DFT results

## Mn4N3(0 0 1) surface [I4/mmm]
r²SCAN results
surface energy: 1.12 J/m²

## LiBiTe2 [R-3m]
r²SCAN results
volume: 29.9 Å³ per atom

## VO [Pmmn]
r2SCAN+U+rVV10 results
magnetic moment: 0.00 μB per atom

## AgCdInS3 [Cm]
r2SCAN+rVV10 results
volume: 24.5 Å³ per atom

## Sr2ZnP2 [Cmc2_1], start: r²SCAN
G₀W₀@r2SCAN results
least direct gap by G0W0 from r2SCAN: 1.77 eV
excess of the least direct gap over the band gap by G0W0 from r2SCAN: 0.00 eV

## PdSn7W8O32 [C2]
r²SCAN results
formation energy: -1.96 eV per atom

## UTiNb2O10 [Fddd]
r2SCAN+rVV10 results
volume: 13.4 Å³ per atom
measured: volume 13.14 Å³/atom (diffraction)

## MgRh2Ge(2 2 1) surface [Fm-3m]
r²SCAN results
work function: 4.03 eV

## Ca3Al2O6 [I4/mmm]
r²SCAN results
depth of the self-trapped hole's level: 0.93 eV
hole self-trapping energy: 0.21 eV

## Mg3V2O8 [Cmce]
r²SCAN results
formation energy: -2.86 eV per atom

## BiSe2 [C2/m]
HSE results
calculated least direct gap: 1.21 eV

## Cd3TeS2 [Cc]
r2SCAN+rVV10 results
bulk modulus: 55 GPa

## ordered Na0.75Li0.25(1 1 2) surface [Immm]
r²SCAN results
surface energy: 0.27 J/m²

## Li2Mn2C12O12·2H2O [P2_1/c]
r²SCAN results
density: 2.20 g/cm³
energy above competing phases: 154 meV/atom
cohesive energy: 5.50 eV/atom

## Zn2GeS4 [I-42m], neutral V_{S} defect, S-rich chemical potentials
r²SCAN results
formation energy: 2.41 eV

## Sr2HfO4 [P4_2/ncm]
an optimally tuned hybrid with spin-orbit coupling results
calculated band gap: 6.32 eV

## Cu2SiTe2Se [Cmc2_1]
r2SCANh results
calculated least direct gap: 1.23 eV
density: 5.62 g/cm³
energy above competing phases: 47 meV/atom

## Cu2HgGeTeS3 [Cm], Co_{Cu} defect
r2SCAN, against HSE06's band edges results
defect's donor level, below the conduction-band bottom: 0.17 eV
defect's deepest level, from the nearer band edge: 0.17 eV
peak of the defect's emission: 0.50 eV
defect's classical barrier to capture: 0.34 eV

## NiCdBi(3 3 1) surface [F-43m], spin-restricted
RPBE results
surface energy: 0.51 J/m²

## ordered Cd0.25Zn0.75O [Pmn2_1]
HSE results
calculated least direct gap: 1.99 eV
calculated band gap with spin-orbit coupling: 1.98 eV
measured: Cd0.25Zn0.75O (alloy, P63mc): band gap 2.46 eV (film, near-band-edge luminescence)

## Pb3Bi2S6 [C2/m]
r2SCAN+rVV10 results
shear modulus: 23 GPa
Young's modulus: 60 GPa

## Hg4Te2SeS [I-42m]
r2SCAN+rVV10 results
formation energy: -0.17 eV per atom

## TeSe3O [P1]
r2SCAN+rVV10 results
shear modulus: 11 GPa
Young's modulus: 26 GPa

## ReSi(3 2 1) surface [P2_13]
r²SCAN results
surface energy: 2.64 J/m²

## Pt13B2 [P-1]
r²SCAN results
calculated band gap: 0.00 eV

## Ag2ZnGeTe4 [I-4]
r2SCAN+rVV10 results
elongation of the equilibrium shape: 1.05
flatness of the equilibrium shape: 1
mean surface energy of the equilibrium shape: 0.435 J/m²
formation energy of a 5 nm particle: -0.077 eV per atom
sphericity of the equilibrium shape: 0.93

## Ca3TeO6 [R-3]
r2SCAN+rVV10 results
volume: 13.9 Å³ per atom

## L12 Pt3Cu(1 1 0) surface
r2SCAN+rVV10 results
work function: 5.26 eV

## pyrophanite (MnTiO3) [R-3], (0001) surface plane, sites: 1
RPA, on RPBE's structures results
adsorption energy of H in the RPA: 1.65 eV

## Sr3P4 [Fdd2]
the study of doping limits (r2SCAN+rVV10, against HSE06's band edges) results
n-type doping limit below the conduction-band bottom: -0.45 eV
p-type doping limit above the valence-band top: -0.31 eV

## Ca8ZnFe6SnSi16O48 [C2]
r2SCAN+U results
density: 3.71 g/cm³
energy above competing phases: 29 meV/atom

## Mn9Ga7 [P4mm]
r²SCAN results
bulk modulus: 94 GPa